First-principles data

* 2H-CuInO₂: r2SCANh calculated energy band gap 1.28 eV
* Sn3GeSi2 [P3m1], +1% biaxial strain in the (10-10) plane, other dimensions held: DFT-PBE (remark: doubtful: the gap is so narrow that the bands may be crossed or inverted) calculated energy band gap 0.02 eV
* PtSe2, sheet, on the lattice of PtS2: DFT-PBEsol calculated energy band gap 0.98 eV
* cristobalite-type BAsO₄, biaxially strained by +1.5% in the (001) plane: HSE06@PBE calculated energy band gap 6.31 eV
* CdPbSSe [R3m], on the lattice of MgPbSSe: revPBE calculated energy band gap 0.69 eV
* titanium platinum silicide (TiPtSi₄) [Amm2]: DFT-PBE calculated energy band gap 0.00 eV
* WSSe [P3̄m1], biaxially strained by -1.5% in the (0001) plane: revPBE calculated energy band gap 0.79 eV; vs expt.: WSSe (P3m1): optical gap = 1.9 eV (film, 1 layer, 0 K, photoluminescence)
* Hf₃GeO₈ [P4̄3m], (111) plane strained biaxially by +2%, remaining dimensions unchanged: HSE06@PBE calculated energy band gap 6.03 eV
* 2H-WSe₂ [P6₃/mmc]: GW (G₀W₀@PBE) calculated energy band gap 1.35 eV; vs expt.: band gap = 1.2 eV (2H, bulk, indirect)
* TaNbC2 [P-6], +1.5% uniaxial strain along [0001]: AM05 calculated energy band gap 0.00 eV
* magnesium cadmium telluride (MgCd₃Te₄) [P3m1], uniaxially strained by +2% along [112̄0]: DFT-PBE calculated energy band gap 0.87 eV
* potassium copper antimonide (K₂CuSb) [Cmcm], biaxially strained by +2% in the (001) plane: PBE0 calculated energy band gap 2.37 eV
* Li2CuS2 [P-4m2], P-4m2 order with 67% unlike pairs: PBE+D3(BJ) calculated energy band gap 0.00 eV
* Nb₂CN [P4/nmm]: DFT-PBE calculated energy band gap 0.00 eV
* CdHgPCl [P3m1]: DFT-HSE06 calculated energy band gap 0.16 eV
* calcium lanthanum scandium oxide (CaLaScO₄) [I4mm]: DFT (LDA) calculated energy band gap 2.02 eV